First-principles data

| formula | symmetry | case | functional | remark | result | experiment |
|---|---|---|---|---|---|---|
| Hf4AuGeC2 | P-6m2 | - | PET-OMat-S (machine-learned potential) | - | elastic modulus C44 78.04 GPa; Poisson's ratio νH in the Hill approximation 0.281; longitudinal wave velocity of the polycrystalline aggregate 4.446 km/s; shear sound speed (polycrystalline) 2.455 km/s; θD from elastic constants 321.5 K | - |
| monoclinic Al7Nb2Ni2Ta | Cm, monoclinic | - | vdW-DF3-opt1 | - | atomic volume 15.0 Å³/atom | - |
| MgSiO3 post-perovskite | Cmcm | - | HSE06+BSE | - | reflectivity at 589 nm 8.759 %; real part of the complex refractive index at 589 nm 1.841 | MgSiO3 (enstatite): refractive index 1.65 (approximate average index) |
| SrHfPb2O6 | F-43m | - | DFT (r2SCAN) | - | onset energy of strong light absorption (abs. coeff. 10/μm) 3.941 eV; reflectivity at 589 nm 16.64 %; real part of the complex refractive index at 589 nm 2.378; 589 nm extinction coefficient 0.000; real part of the complex refractive index at 193 nm 1.919; 193 nm extinction coefficient 0.955 | - |
| tetragonal Hf5N4 | I4/m, tetragonal | -3.6% biaxial strain in the (110) plane | DFT (r2SCAN) | - | cell length c 4.394 angstrom; calculated density 14.35 g/cm^3; average nearest-neighbor distance ⟨dNN⟩ 2.180 angstrom; shortest N–neighbor distance in the first coordination shell 2.158 angstrom; maximum distance from N to its first-shell neighbors 2.300 angstrom; out-of-plane strain normal to (110) 2.988 % | - |
| hexagonal Ge3Sc5 | P63/mcm, hexagonal | +1.5% biaxial strain in the (0001) plane | DFT-PBEsol | doubtful: the average over energy may be far from the value at the Fermi level itself, and can even change the other way | density of states within about 0.4 eV of the Fermi energy 0.713 states/eV per atom | - |
| orthorhombic Cl | Cmce, orthorhombic | at 3 GPa | rev-vdW-DF2 | - | atomic volume 21.8 Å³/atom | Cl (Cmce) at ambient pressure: volume 28.86 Å³/atom (113 K, diffraction) |
| trigonal Be3Se4Te2Zn3 | P3m1, trigonal | - | TM | doubtful: it includes the strain energy of another functional's geometry | formation energy from the elements -0.48 eV per atom | - |